| Formula | Space group | System | Functional | Remark | Mean atomic volume [Å^3/atom] | expt. |
|---|---|---|---|---|---|---|
| HfZrTi2S8 | Cmm2 | +2% biaxial strain in the (001) plane | MACE-MPA-0 (machine-learned potential) | - | 21.9 | - |
| BSb | P63/mmc | - | LDA | - | 22.2 | - |
| BAlN2 | P-4m2, No. 115 | - | LDA | - | 7.9 | - |
| CrFeCo2P2 | P-62m, No. 189 | - | PET-OMat-S (machine-learned potential) | - | 11.1 | - |
| beta-diantimony trioxide | - | +4.5% (001) biaxial strain | MACE-MPA-0 (machine-learned potential) | - | 20.5 | unstrained Sb2O3 (Pccn): volume = 16.50 Å³/atom (diffraction) |
| In3P2As | Imm2 | - | LDA | - | 25.8 | - |
| LaPd2Si2 | I4/mmm, No. 139 | - | LAK | - | 19.0 | - |
| V7SbO12 | C2/m, No. 12 | - | PBE+U | - | 11.0 | - |
| Mg3CdZn2O6 | Cm | - | PBEsol | - | 12.5 | - |
| YAlO3 | R-3c | - | MACE-MPA-0 (machine-learned potential) | - | 10.4 | YAlO3 (P63/mmc): volume = 12.34 Å³/atom (diffraction) |
| WGeSi | I4mm, No. 107 | -2% (001) biaxial strain | PET-OMat-S (machine-learned potential) | - | 14.1 | - |
| Mo3VS7Se | P3m1, No. 156 | -0.5% (0001) biaxial strain | LDA | doubtful | 16.8 | - |
| Zn2SSe | P3m1, No. 156 | P3m1-type order, 12% pairs of dissimilar atoms | Stillinger-Weber (force field) | - | 21.3 | - |
| matlockite-type barium hydride bromide | - | - | vdW-DF-cx | - | 24.4 | volume = 25.79 Å³/atom (diffraction) |
| Bi2S3 | R-3m | - | PBE+D3(BJ) | - | 25.5 | Bi2S3 (Pnma): volume = 25.11 Å³/atom (diffraction) |
| HfNbN2 | P4/mmm, No. 123 | - | PET-OMAD-S (machine-learned potential) | - | 10.9 | - |